First-principles data

We ran r2SCAN+rVV10 on trigonal Mo₂S₂Se₄Ta in #156 and found that its D(E) averaged from about 0.2 eV below to about 0.2 eV above E_F is 0.476 states/eV per atom.
When cubic ILi₆NO₅ in #216 is calculated with r2SCAN+D3(BJ)-ATM, the low-frequency dielectric constant is 7.7.
When zinc-blende GaSb in #216 is calculated with mTASK, the theoretical smallest valence-to-conduction band gap at the same k-point is 0.672 eV. Measurements on GaSb (F-43m) find a band gap of 0.72 eV (zinc blende, 300 K, optical absorption).
We ran HSE06 on tetragonal MoNTi in #129 and found that its D(E) averaged from about 0.4 eV below to about 0.4 eV above E_F is 0.411 states/eV per atom.